{"formula": "tetragonal PbTiO3", "case": "(110)-plane biaxial strain: +0.8%", "xc": "DFT-LDA", "theoretical energy gap [eV]": 1.54}
{"formula": "CaMgF4", "sg": "P4/mmm, no. 123", "xc": "GGA-PBE", "remark": "without LO-TO splitting", "highest Γ-point phonon frequency [cm^-1]": 426}
{"formula": "ordered IrPdGe0.5Si0.5", "sg": "P3m1, no. 156", "xc": "PET-OMat-S (machine-learned potential)", "remark": "without LO-TO splitting", "highest Γ-point phonon frequency [cm^-1]": 334}
{"formula": "Na2Ba6BiSbO12", "sg": "R-3, no. 148", "xc": "GGA-PBE", "harmonic mean of the directional hole effective masses [m_e]": 2.481}
{"formula": "PtFe", "sg": "R-3m, no. 166", "case": "(0001)-plane biaxial strain: -2%", "xc": "r²SCAN", "remark": "not the ground state", "net magnetization [μ_B/atom]": 0.00, "lab value": "unstrained PtFe (P4/mmm): net moment = 1.7 μB/atom"}
{"formula": "VS2", "case": "2D form, uniaxial strain of +1.5% in the sheet plane, transverse to the shortest primitive vector", "xc": "GGA-PBEsol", "average nearest-neighbour interatomic distance [Å]": 2.336, "thickness excluding van der Waals radii [Å]": 2.955, "minimum first-shell coordination distance d_min of S [Å]": 2.336, "longest S–neighbour distance in the first coordination sphere [Å]": 2.347, "transverse in-plane strain ε_trans [%]": -0.389}
{"formula": "Ti2PtZn", "sg": "P4mm", "xc": "LAK", "remark": "doubtful: it includes the strain energy of another functional's geometry", "formation energy [eV atom⁻¹]": -0.59}
{"formula": "Pb7S5Te2", "sg": "C2/m, no. 12", "case": "-0.75% [010] uniaxial strain", "xc": "GGA-PBEsol", "unit cell dimension a [Å]": 14.27, "b-axis lattice constant [Å]": 4.256, "cell parameter along the c axis [Å]": 12.84, "ρ [g/cm3]": 7.989, "average nearest-neighbour interatomic distance [Å]": 2.966, "minimum first-shell coordination distance d_min of S [Å]": 2.916}
{"formula": "TaVSe5", "sg": "I4mm, no. 107", "xc": "r²SCAN", "density of states within about 0.2 eV of the Fermi energy [states/eV per atom]": 0.482, "spin polarization around the Fermi energy [%]": 61.13, "largest single-site spin moment (m_max) [Bohr magnetons]": 1.270}
{"formula": "ordered Ge0.2Si0.8C", "sg": "I-4, no. 82", "case": "-3% [110] uniaxial strain", "xc": "HSE", "theoretical energy gap [eV]": 1.96}
{"formula": "HfSn3O8", "sg": "Pmmm, no. 47", "case": "[100]–[001] shear strain: +2.25%", "xc": "GGA-PBE", "average nearest-neighbour interatomic distance [Å]": 2.085, "minimum first-shell coordination distance d_min of Hf [Å]": 2.087, "longest Hf–neighbour distance in the first coordination sphere [Å]": 2.098}
{"formula": "Ba2LaAu3O7", "sg": "Pmmm, no. 47", "xc": "DFT-LDA", "density of states within about 0.4 eV of the Fermi energy [states/eV per atom]": 0.204}
{"formula": "B20 RuGe", "sg": "P2_13, no. 198", "xc": "r²SCAN", "atomic volume [Å³ per atom]": 14.3}
{"formula": "ordered W0.5Mo0.5Te2", "sg": "P-6m2, no. 187", "xc": "PBE+D3(BJ)", "atomic volume [Å³ per atom]": 24.2}
{"formula": "TiWCo3Ni3", "sg": "Pmm2, no. 25", "xc": "PET-OMat-S (machine-learned potential)", "compression modulus [GPa]": 218}
{"formula": "hawleyite (CdS)", "xc": "GGA-PBEsol", "polycrystalline shear modulus in the Voigt-Reuss-Hill approximation [GPa]": 17.67, "Young's modulus (Voigt–Reuss–Hill average) [GPa]": 48.41, "elastic stiffness coefficient c11 [GPa]": 74.77, "elastic stiffness coefficient c12 [GPa]": 55.56, "elastic stiffness coefficient c44 [GPa]": 26.56, "lab value": "CdS (P63mc): shear modulus = 15 GPa; CdS (hexagonal, P63mc): Young's modulus = 42 GPa (293 K, polycrystal average from single-crystal data)"}
{"formula": "GeSb2S2Te2", "case": "2D form", "xc": "GGA-PBE", "remark": "doubtful", "ionization potential [eV]": 5.30}
{"formula": "NiFe", "sg": "Pm-3m", "case": "at 7.5 GPa", "xc": "EAM (force field)", "remark": "without LO-TO splitting", "highest Γ-point phonon frequency [cm^-1]": 293}
{"formula": "CdSnTe2", "sg": "Cmmm, no. 65", "xc": "DFT-LDA", "remark": "doubtful", "density of states within about 0.4 eV of the Fermi energy [states/eV per atom]": 0.213}
{"formula": "Zn3SSe2", "sg": "Imm2, no. 44", "xc": "SevenNet-l3i5 (machine-learned potential)", "formation energy [eV atom⁻¹]": -0.75}
{"formula": "ordered Ba0.5Sr0.5TiO3", "sg": "P4/mmm, no. 123", "case": "+1% [001] uniaxial strain", "xc": "PBE0", "theoretical direct band gap [eV]": 4.207, "lab value": "Ba0.5Sr0.5TiO3 (alloy, Pm-3m): smallest direct gap = 3.96 eV (film, optical transmittance)"}
{"formula": "WMoS4", "sg": "P-6m2", "xc": "HSE06@PBE", "theoretical energy gap [eV]": 1.43, "lab value": "WMoS4 (alloy, P63/mmc): band gap = 1.4 eV (photoluminescence at ambient conditions)"}
{"formula": "PbCaFeTaO6", "sg": "F-43m, no. 216", "xc": "LDA+U", "largest single-site spin moment (m_max) [Bohr magnetons]": 4.167}
{"formula": "In2AlP2As", "sg": "Imm2, no. 44", "case": "-1% [010] uniaxial strain", "xc": "GLLB-SC", "electron effective mass m* [m_e]": 0.11}
{"formula": "CoNi3GeSi3", "sg": "Pm", "xc": "DFT-LDA", "density of states within about 0.2 eV of the Fermi energy [states/eV per atom]": 0.282}
{"formula": "calcite-type SrCO3", "case": "+1.5% [1-100] uniaxial strain", "xc": "HSE06@PBE", "theoretical direct band gap [eV]": 6.696}
{"formula": "orthorhombic InS", "case": "(001)-plane biaxial strain: -2.25%", "xc": "PET-MAD-S 1.6 (machine-learned potential)", "remark": "doubtful: it relaxed to a cell whose proportions differ from the given one's by over 8%", "atomic volume [Å³ per atom]": 23.9, "lab value": "unstrained InS (Pnnm): volume = 23.29 Å³/atom (diffraction)"}
{"formula": "MgZn5S6", "sg": "P3m1", "xc": "MACE-MPA-0+D3(BJ) (machine-learned potential)", "formation energy [eV atom⁻¹]": -0.97}
{"formula": "In3PAs2", "sg": "I-4m2, no. 119", "xc": "GFN1-xTB (tight binding)", "polycrystalline shear modulus in the Voigt-Reuss-Hill approximation [GPa]": 16.88, "Young's modulus (Voigt–Reuss–Hill average) [GPa]": 46.10, "elastic stiffness coefficient c11 [GPa]": 84.17, "elastic stiffness coefficient c12 [GPa]": 37.79, "elastic stiffness coefficient c13 [GPa]": 49.67, "elastic stiffness coefficient c33 [GPa]": 72.98}
{"formula": "SrHfO3", "sg": "P4mm, no. 99", "xc": "GGA-PBEsol", "remark": "doubtful", "lowest zone-centre optic mode frequency (negative when imaginary) [cm^-1]": 29.45}
{"formula": "GeSi2C2", "sg": "R3m, no. 160", "xc": "rVV10", "density of states within about 0.2 eV of the Fermi energy [states/eV per atom]": 0.188}
{"formula": "B2 LuAu", "sg": "Pm-3m, no. 221", "case": "(111)-plane biaxial strain: -3%", "xc": "SCAN", "atomic volume [Å³ per atom]": 20.3, "lab value": "unstrained LuAu (Pm-3m): volume = 21.35 Å³/atom (diffraction)"}